Simulation summary

formula  space group  theory  volume [Å³ per atom]  lab value
orthorhombic Ni4InSi  Pmc21  DFT (r2SCAN)  12  -
triclinic C18H18N4NiO6  P-1  r2SCAN+rVV10  9  volume = 9.58 Å³/atom (295 K, diffraction)
BaSrBiSbO6  P-1  DFT (r2SCAN)  15  -
K2YAcTe4  P2/m  r2SCAN+rVV10  38  -
θ-CuGa2  -  DFT (r2SCAN)  15  volume = 15.59 Å³/atom (diffraction)
Rb2Cu2PuSe4  C2/m  r2SCAN+rVV10  26  -
orthorhombic Pd2Pt2Zn  Immm  DFT (r2SCAN)  15  -
triclinic AgB12H12  P-1  r2SCAN+rVV10  9  -
RuPt5  C2/m  DFT (r2SCAN)  15  -
orthorhombic CuInPoSe  I212121  r2SCAN+rVV10  28  -
orthorhombic Ru5PdGa6  Immm  DFT (r2SCAN)  14  -
tetragonal Sc5GaGe2  I4/mcm  DFT (r2SCAN)  20  -
monoclinic Yb(SeO3)F  P21/c  DFT (r2SCAN)  13  -
monoclinic TlTm(SO4)2  C2/m  DFT (r2SCAN)  17  -
triclinic C14H20CuN4O12Zn  P-1  r2SCAN+rVV10  9  -
triclinic Cu(AsF6)2  P-1  r2SCAN+rVV10  12  -